First-principles data

At the DFT (PBE) level, Ti2AgCu (P4mm) (+1.5% biaxial strain in the (001) plane, other dimensions held) shows a mean NN distance of 2.730 Å, a minimum distance from Ti to its nearest neighbors of 2.673 Å and a d_max from Ti to its first coordination shell of 3.304 Å. Experimentally, unstrained Ni3Se4 (C2/m) has a band gap of 0 eV (metallic, no gap). At the DFT (PBE) level, wilkmanite (Ni3Se4) (C2/m) (+4.5% biaxial strain in the (010) plane) shows a calculated electronic band gap of 0.00 eV. At the MACE-MPA-0 (machine-learned potential) level, MgHf2O5 (Cmcm) shows a mean atomic volume of 13.6 A^3/atom. According to HSE06@PBE, ZrSnSSe3 (P3m1) (+2.4% biaxial strain in the (0001) plane, other dimensions held) has a calculated direct band gap of 1.853 eV. At the PET-MAD-S 1.6 (machine-learned potential) level, Ta2W2MoN5 (P3m1) shows a lowest Γ-point phonon frequency excluding acoustic modes (imaginary reported as negative) of 48.93 cm-1. According to SCAN, ordered Ge0.75Si0.25 (P3m1) has a mean atomic volume of 22.0 A^3/atom. According to r2SCAN meta-GGA, B2 ScPt (Pm-3m) has a VRH shear modulus G of 47.00 GPa, a Hill Young's modulus EH of 127.6 GPa, an elastic modulus C11 of 198.7 GPa, an elastic modulus C12 of 124.8 GPa, an elastic modulus C44 of 55.21 GPa and a Poisson's ratio (Voigt–Reuss–Hill average) of 0.358. According to AM05, rock-salt CrN (Fm-3m) (remark: not the ground state) has a net magnetization of 1.11 μ_B/atom. According to PET-OMAD-S (machine-learned potential), TeSe2 (P43212) has a mean atomic volume of 29.0 A^3/atom. At the GFN1-xTB (tight binding) level, WMoS2Se2 (Cm) (+0.5% biaxial strain in the (100) plane) shows a ΔE vs. the undeformed cell of 0.548 meV per atom and a ⟨σ∥⟩ (tension positive) of 0.960 GPa. Experimentally, MgTi2O4 (Fd-3m) has a = 8.474 Å (spinel, normal spinel) and a density of 4.05 g/cm³ (spinel, pycnometry). According to r2SCAN meta-GGA, MgTi2O4 (Fd-3m) has an a-axis lattice constant of 8.462 Å, a mass density of 4.035 g/cm³, a mean NN distance of 1.979 Å, a minimum distance from Ti to its nearest neighbors of 2.050 Å and a d_max from Ti to its first coordination shell of 2.050 Å. According to MACE-MPA-0 (machine-learned potential), TiWRu2 (Pmma) has a formation enthalpy of -0.30 eV/atom. Experiment gives unstrained CuInTe2 (chalcopyrite, I-42d) a density of 6.1 g/cm³. At the DFT (PBEsol) level, CuInTe2 (R3m) (+0.8% biaxial strain in the (0001) plane) shows an a-axis lattice constant of 4.381 Å, a c lattice constant of 21.40 Å, a mass density of 6.072 g/cm³, a mean NN distance of 2.623 Å, a minimum distance from Te to its nearest neighbors of 2.568 Å and a d_max from Te to its first coordination shell of 2.860 Å. When unstrained MgO (Fm-3m) is measured, the refractive index is 1.7 (infrared material). When unstrained MgO (NaCl type, Fm-3m) is measured, the electronic permittivity is 2.95 (infrared reflectivity oscillator fit). According to DFT (PBEsol), rock-salt MgO (+1.5% biaxial strain in the (111) plane) has a lowest Γ-point phonon frequency excluding acoustic modes (imaginary reported as negative) of 368.8 cm-1, an ε∞ (isotropic average) of 3.198, an isotropically averaged refractive index n(λ → ∞) of 1.788 and a birefringence (ne − no) of -0.008. At the GFN1-xTB (tight binding) level, SnGe3Si8 (P3m1) (+2.4% biaxial strain in the (0001) plane) shows a ΔE vs. the undeformed cell of 12.53 meV per atom and a ⟨σ∥⟩ (tension positive) of 3.406 GPa. When NbN (Fm-3m) is measured, the bulk modulus is 292 GPa (single crystal, from measured single-crystal elastic constants). According to SevenNet-l3i5 (machine-learned potential), NbN (Fm-3m) has an incompressibility of 302 GPa. According to DFT (PBE), Ba2RuSnO6 (P4/mmm) has a net magnetization of 0.13 μ_B/atom. At the DFT (PBEsol) level, ordered Cd0.5Zn0.5F2 (Cmmm) (at 9 GPa) shows a d_max from F to its first coordination shell of 2.177 Å and a volume change of -7.334 %. According to DFT (PBEsol), ordered Sc0.5Al0.5N (P4/mmm) (+3% shear strain between [100] and [001]) has a conduction-band effective mass of 0.20 mₑ. At the DFT (PBE) level, Hf2Si3C5 (R3m) (+3% biaxial strain in the (0001) plane) shows a calculated direct band gap of 1.134 eV. At the DFT (PBEsol) level, ordered Ca2Sb0.5As0.5 (I4mm) shows a mean atomic volume of 28.6 A^3/atom. At the SevenNet-0 (machine-learned potential) level, In2Au2O3S3 (C2) shows a VRH shear modulus G of 10.72 GPa and a Hill Young's modulus EH of 28.77 GPa. At the vdW-DF level, ordered In0.5Ga0.5P (P3m1) shows a mean atomic volume of 25.1 A^3/atom. According to LAK, TiCrCSi (R3m) (remark: doubtful: it includes the strain energy of another functional's geometry) has a formation enthalpy of -0.16 eV/atom.